Computed values

SmFe₂SiC (space group #63), NSP calculation / PBE / crystal density 7.39 g/cc / DOS(EF) 0.84 per eV per atom
Cs2Te (space group P63/mmc) / r²SCAN / volume per atom 49 Å^3/atom
RbAc₂CuSe₄ (space group #63) / r2SCAN+rVV10 / crystal density 6.10 g/cc / cohesive energy of the solid 4.74 eV atom⁻¹
LiO (space group P21/c) / a learned potential, on a structure that the potential relaxed and DFT didn't / MLIP-relaxed volume (no DFT relaxation) 8.65 Å^3/atom / MLIP formation energy (MLIP-relaxed structure, no DFT relaxation) -1.612 eV atom⁻¹ / MLP-predicted formation energy with respect to competing phases for a structure relaxed by the MLP only, without DFT 32 meV per atom; vs observed: LiO (P63/mmc): formation enthalpy = -1.645 eV/atom (298 K); LiO (P63/mmc): volume = 8.37 Å³/atom (diffraction)
Cs₂GdAlO₄ (space group #82) / r²SCAN (remark: the magnetic order is undecided) / net magnetization 0.9 μB/atom
La2InTe4Cl (space group Pbam) / HSE06 / computed smallest valence-to-conduction band separation at the same k-point 0.85 eV
Tl₂SnSb₂Te₆ (space group #147) / r2SCAN+rVV10 / net magnetization 0.0 μB/atom
TmPtSb (space group #216) / PBE (remark: 4f moments left out) / net magnetization 0.0 μB/atom